First-principles data

Compound & Space group & Case & Theory & Remark & Result & experiment \\
\hline
NiMg2Se4 & Imma & - & r²SCAN & - & theoretical density 4.557 g/cm³; mean NN distance 2.480 Å; unit-cell parameter a 7.319 Å; b-axis lattice constant 7.660 Å; lattice constant c 11.00 Å; mean distance d_avg of the 4 nearest atoms from the Se site 2.560 Å & - \\
TiK2N2 & P-3m1 & - & r²SCAN & - & theoretical density 2.768 g/cm³; mean NN distance 2.309 Å; unit-cell parameter a 3.175 Å; lattice constant c 10.59 Å; mean distance d_avg of the 3 nearest atoms from the K site 2.597 Å & - \\
LiC2S2 & C2/m & - & GGA-PBEsol & - & theoretical density 1.761 g/cm³; mean NN distance 1.744 Å; unit-cell parameter a 7.106 Å; b-axis lattice constant 10.71 Å; lattice constant c 4.773 Å; average first-shell bond length around the S site 1.655 Å & - \\
Sn3NiMn2 & Cmmm & - & r²SCAN & - & theoretical density 7.449 g/cm³; mean NN distance 2.714 Å; unit-cell parameter a 5.613 Å; b-axis lattice constant 9.290 Å; lattice constant c 4.486 Å; mean distance d_avg of the 10 nearest atoms from the Mn site 2.752 Å & - \\
InPd4Mn2As & R-3m & - & r²SCAN & - & theoretical density 9.560 g/cm³; mean NN distance 2.684 Å; unit-cell parameter a 4.471 Å; lattice constant c 21.83 Å; mean distance d_avg of the 8 nearest atoms from the As site 2.697 Å & - \\
Ga2RuTi6 & P-62m & - & r²SCAN & - & theoretical density 5.978 g/cm³; mean NN distance 2.639 Å; unit-cell parameter a 7.418 Å; lattice constant c 3.076 Å; mean distance d_avg of the 6 nearest atoms from the Ru site 2.505 Å & - \\
BaMgSi & P63/mmc & - & GGA-PBEsol & - & theoretical density 3.616 g/cm³; mean NN distance 2.991 Å; unit-cell parameter a 4.702 Å; lattice constant c 9.099 Å; mean distance d_avg of the 3 nearest atoms from the Mg site 2.715 Å & BaMgSi (anti-PbFCl type, P4/nmm): density = 3.81 g/cm³ (directly measured density) \\
PtSnS4 & Pma2 & - & HSE & - & theoretical density 5.583 g/cm³; mean NN distance 2.419 Å; unit-cell parameter a 7.203 Å; b-axis lattice constant 10.12 Å; lattice constant c 7.212 Å & - \\
AlNi4U & F-43m & under biaxial strain of +2% in the (001) plane & r²SCAN & - & theoretical density 10.32 g/cm³; mean NN distance 2.512 Å; shortest Al nearest-neighbour distance 2.772 Å; maximum first-shell bond length around aluminum 2.968 Å; strain component in the direction normal to (001) -2.383 % & - \\
C6H6Br2As2O & P-1 & - & rVV10 & - & theoretical density 2.671 g/cm³; mean NN distance 1.423 Å; b-axis lattice constant 8.701 Å; lattice constant c 8.886 Å; mean distance d_avg of the 2 nearest atoms from the As site 1.743 Å & - \\
HgZn5Se3Te3 & P3m1 & - & GGA-PBEsol & - & theoretical density 6.051 g/cm³; mean NN distance 2.519 Å; unit-cell parameter a 4.192 Å; lattice constant c 20.68 Å; mean distance d_avg of the 4 nearest atoms from the Zn site 2.556 Å & - \\
Hg4CoY5 & P4/mmm & - & r²SCAN & - & theoretical density 8.927 g/cm³; mean NN distance 3.144 Å; unit-cell parameter a 3.621 Å; lattice constant c 18.53 Å; average first-shell bond length around the Hg site 3.316 Å & - \\
HfZr2Pd4Ge2Si2 & Immm & - & r²SCAN & - & theoretical density 9.065 g/cm³; mean NN distance 2.584 Å; unit-cell parameter a 4.002 Å; b-axis lattice constant 6.802 Å; lattice constant c 13.30 Å; mean distance d_avg of the 10 nearest atoms from the Pd site 2.718 Å & - \\
Pd4Pt2TiZr & P4/mmm & - & r²SCAN & - & theoretical density 12.78 g/cm³; mean NN distance 2.762 Å; unit-cell parameter a 5.570 Å; lattice constant c 4.001 Å; mean distance d_avg of the 12 nearest atoms from the Ti site 2.784 Å & - \\
Li3La3Sb4 & I-43d & - & r²SCAN & - & theoretical density 6.019 g/cm³; mean NN distance 2.866 Å; unit-cell parameter a 10.07 Å; mean distance d_avg of the 8 nearest atoms from the Li site 2.928 Å & - \\
Mo8Co & I4/mmm & - & r²SCAN & - & theoretical density 9.976 g/cm³; mean NN distance 2.691 Å; unit-cell parameter a 9.359 Å; lattice constant c 3.142 Å; mean distance d_avg of the 14 nearest atoms from the Mo site 2.890 Å & - \\
Ni4PdCo2Pt & Pmmm & - & GGA-PBEsol & - & theoretical density 11.69 g/cm³; mean NN distance 2.536 Å; unit-cell parameter a 3.585 Å; b-axis lattice constant 3.611 Å; lattice constant c 7.178 Å; mean distance d_avg of the 12 nearest atoms from the Pt site 2.542 Å & - \\
NbMg2O3 & P-3m1 & - & r²SCAN & - & theoretical density 5.421 g/cm³; mean NN distance 2.095 Å; unit-cell parameter a 2.906 Å; lattice constant c 7.938 Å; mean distance d_avg of the 6 nearest atoms from the Nb site 2.298 Å & - \\
C40 tantalum digermanide & - & - & r²SCAN & - & theoretical density 11.27 g/cm³; mean NN distance 2.662 Å; unit-cell parameter a 4.967 Å; lattice constant c 6.751 Å; mean distance d_avg of the 10 nearest atoms from the Ge site 2.787 Å & density = 11.392 g/cm³ (CrSi2 type, X-ray density), a = 4.938, c = 6.74 Å (C40) \\
MgIn2SiTeSe3 & Cm & - & GGA-PBEsol & - & theoretical density 5.133 g/cm³; mean NN distance 2.556 Å; unit-cell parameter a 6.480 Å; b-axis lattice constant 11.57 Å; lattice constant c 6.329 Å; β (conventional cell) 118.2 degrees & - \\
lonsdaleite (carbon) & P63/mmc & - & r²SCAN & - & theoretical density 3.526 g/cm³; mean NN distance 1.537 Å; unit-cell parameter a 2.503 Å; lattice constant c 4.169 Å; mean distance d_avg of the 4 nearest atoms from the C site 1.543 Å & a = 2.518, c = 4.178 Å (polycrystal, XRD); C (phase not stated): density = 3.52 g/cm³ (denser of two forms listed) \\
Si3ZrO8 & P-42m & - & GGA-PBEsol & - & theoretical density 4.319 g/cm³; mean NN distance 1.703 Å; unit-cell parameter a 4.445 Å; lattice constant c 5.906 Å; mean distance d_avg of the 4 nearest atoms from the Si site 1.689 Å & - \\
SbAsSe & P4/nmm & - & GGA-PBEsol & - & theoretical density 6.807 g/cm³; mean NN distance 2.865 Å; unit-cell parameter a 3.919 Å; lattice constant c 8.754 Å; mean distance d_avg of the 9 nearest atoms from the Sb site 3.017 Å & - \\
La9Ir2Sn3 & P-3m1 & - & r²SCAN & - & theoretical density 7.109 g/cm³; mean NN distance 2.951 Å; unit-cell parameter a 7.597 Å; lattice constant c 9.302 Å; mean distance d_avg of the 6 nearest atoms from the Ir site 2.753 Å & - \\
In2CuNi2 & P3m1 & - & GGA-PBEsol & - & theoretical density 8.732 g/cm³; mean NN distance 2.475 Å; unit-cell parameter a 4.226 Å; lattice constant c 5.048 Å; mean distance d_avg of the 11 nearest atoms from the Cu site 2.732 Å & - \\
NiRuCu6 & P4/mmm & - & r²SCAN & - & theoretical density 9.602 g/cm³; mean NN distance 2.513 Å; unit-cell parameter a 5.177 Å; lattice constant c 3.491 Å; mean distance d_avg of the 12 nearest atoms from the Ru site 2.571 Å & - \\
Pd4FeSc5 & P4/mmm & - & r²SCAN & - & theoretical density 6.811 g/cm³; mean NN distance 2.794 Å; unit-cell parameter a 3.222 Å; lattice constant c 16.59 Å; mean distance d_avg of the 8 nearest atoms from the Fe site 2.714 Å & - \\
Al3Sc2P3S3 & Pmm2 & - & r²SCAN & - & theoretical density 2.293 g/cm³; mean NN distance 2.338 Å; unit-cell parameter a 3.934 Å; b-axis lattice constant 12.07 Å; lattice constant c 5.489 Å; mean distance d_avg of the 4 nearest atoms from the Sc site 2.477 Å & - \\
PtV2Zr2Se10 & P3m1 & - & r²SCAN+rVV10 & - & theoretical density 6.170 g/cm³; mean NN distance 2.587 Å; unit-cell parameter a 3.663 Å; lattice constant c 29.40 Å; mean distance d_avg of the 6 nearest atoms from the V site 2.550 Å & - \\
Mn4MgS3Se2 & R3m & - & r²SCAN & not the ground state & theoretical density 3.474 g/cm³; mean NN distance 2.471 Å; unit-cell parameter a 4.066 Å; lattice constant c 49.90 Å; mean distance d_avg of the 4 nearest atoms from the Mn site 2.500 Å & - \\
Be2Mg2S3Te & Pmmm & - & r²SCAN & - & theoretical density 3.499 g/cm³; mean NN distance 2.458 Å; unit-cell parameter a 3.517 Å; b-axis lattice constant 5.474 Å; lattice constant c 7.158 Å; mean distance d_avg of the 6 nearest atoms from the Be site 2.592 Å & - \\
Ag6Ni & R-3m & - & GGA-PBEsol & - & theoretical density 10.59 g/cm³; mean NN distance 2.681 Å; unit-cell parameter a 4.472 Å; lattice constant c 19.18 Å; mean distance d_avg of the 8 nearest atoms from the Ni site 2.715 Å & - \\